Calculated properties

## ThSbTe (space group #129)
DFT (PBEsol) results
V/N: 28.9 Å3/atom

## AuGaAl (space group F-43m)
optB86b-vdW results
DOS within ~0.2 eV of E_F: 0.299 states/eV per atom
Fermi-surface average of v_F: 11.22 10⁵ m/s

## manganite (HMnO2)
DFT (r2SCAN) results
unit cell dimension a: 5.276 Å
unit-cell parameter b: 5.253 Å
lattice constant c: 5.317 Å
D_calc: 4.346 g/cm3
average nearest-neighbor distance: 1.372 Å
conventional-cell β: 114.2 degrees
experiment: a = 5.3, b = 5.278, c = 5.307 Å (on the paper's own axes), density = 4.3 g/cm³ (manganite, specific gravity)

## Ga2AlAs3 (space group #156), -2.4% biaxial strain in the (10-10) plane
GW (G0W0 from PBE) results
calculated E_g: 1.30 eV

## SrC2N2S2 (space group #15)
DFT (PBE) results
remark: doubtful
average electron effective mass: 1.67 mₑ

## Al4P3As (space group #160), +3% shear strain between [0001] and [11-20]
DFT (PBE) results
minimum optical phonon frequency ω_min at the Γ point (imaginary modes negative): 68.54 cm^-1
ε_∞ (isotropic average): 8.477
polarization-averaged long-wavelength refractive index: 2.912

## YAgOS (space group #160)
DFT (PBE) results
calculated direct gap E_g,dir: 1.291 eV

## PbGe2C (space group #160), +1.6% biaxial strain in the (11-20) plane, other dimensions held
DFT-LDA results
DOS within ~0.2 eV of E_F: 0.074 states/eV per atom
strain energy: 6.349 meV atom⁻¹
mean biaxial stress (tension positive): 3.099 GPa

## Mn5Co3Pt2 (space group #123)
MACE-MPA-0 (machine-learned potential) results
incompressibility: 184 GPa

## NaYPb2O6 (space group P4/mmm)
SevenNet-l3i5 (machine-learned potential) results
incompressibility: 114 GPa

## TaVN2 (space group P-6m2), +2.4% biaxial strain in the (10-10) plane, other dimensions held
WC results
remark: doubtful
DOS within ~0.2 eV of E_F: 0.084 states/eV per atom

## rhombohedral MoS2
PET-OMat-S+D3(BJ) (machine-learned potential) results
remark: without LO-TO splitting
highest-frequency Γ mode without LO–TO splitting: 453 cm^-1
experiment: MoS2 (P63/mmc): highest zone-centre phonon = 470 cm⁻¹ (300 K, infrared reflectivity)

## Cu2TlS2 (space group #139)
DFT (r2SCAN) results
DOS within ~0.2 eV of E_F: 0.567 states/eV per atom

## CoNiCu2 (space group #25), +1.5% uniaxial strain along [001]
DFT (PBEsol) results
calculated E_g: 0.00 eV

## PbHg4S5 (space group #44), +2% biaxial strain in the (100) plane
PBE+D3 results
reciprocal of the direction-averaged inverse hole effective mass: 1.612 mₑ

## 6H-ZnS, started as P63mc (form 2)
PBE+D3 results
V/N: 19.5 Å3/atom
experiment: ZnS (16-layer polytype, P63mc): volume = 19.78 Å³/atom (diffraction)

## hexagonal diamond Si
PET-OMAD-S (machine-learned potential) results
minimum optical phonon frequency ω_min at the Γ point (imaginary modes negative): 83.96 cm^-1

## W3MoS8 (space group Imm2), +2% biaxial strain in the (010) plane, other dimensions held
GFN1-xTB (tight binding) results
reciprocal of the direction-averaged inverse hole effective mass: 0.797 mₑ
strain energy: 9.516 meV atom⁻¹
mean biaxial stress (tension positive): 4.273 GPa

## β-GaS (space group #194), -1.5% biaxial strain in the (0001) plane
GW (G0W0 from PBE) results
calculated direct gap E_g,dir: 3.167 eV
experiment: unstrained GaS (P63/mmc): smallest direct gap = 2.92 eV (modulated reflectance at room temperature)

## Re2O4Cl5 (space group #1)
DFT (r2SCAN) results
maximum site-projected spin moment: 0.782 μ_B

## TiInN2 (space group #123)
DFT-LDA results
D_calc: 7.293 g/cm3
average nearest-neighbor distance: 2.188 Å
unit cell dimension a: 3.094 Å
lattice constant c: 4.535 Å
average of the 6 shortest interatomic distances from the In site: 2.214 Å

## Ge3Si5 (space group Cm), at 8 GPa
mBJ results
calculated E_g: 0.85 eV

## WMoSe3Te (space group #156), at 1.5 GPa
HSE06@PBE results
calculated E_g: 0.96 eV

## MgCdZn2S4 (space group #6)
DFT (PBE) results
V/N: 22.2 Å3/atom

## MnNiAs2 (space group P-3m1)
SevenNet-l3i5 (machine-learned potential) results
remark: not the ground state
V/N: 15.3 Å3/atom

## hexagonal NiSb, +1% uniaxial strain along [0001]
DFT (r2SCAN) results
average lateral strain: -0.257 %

## GaTe, two-dimensional (2D) nanosheet
LAK results
formation enthalpy: -0.43 eV/atom

## Si2GeSn (space group #160)
DFT (PBEsol) results
V/N: 24.2 Å3/atom

## NaDyS2 (space group #166)
DFT-LDA results
net spin moment: 1.25 μ_B/atom

## CoCdCr4O8 (space group #216)
mBJ results
remark: not the ground state
net spin moment: 1.07 μ_B/atom

## SnZr2SiO8 (space group #35)
rigid-ion Morse (force field) results
V/N: 11.4 Å3/atom

## HfZrSe4, sheet, -1.5% uniaxial strain along a shortest lattice vector
CHGNet 0.3.0+D3(BJ) (machine-learned potential) results
strain energy: 0.619 meV atom⁻¹
uniaxial stress as force per unit width (positive for tension): -0.341 N/m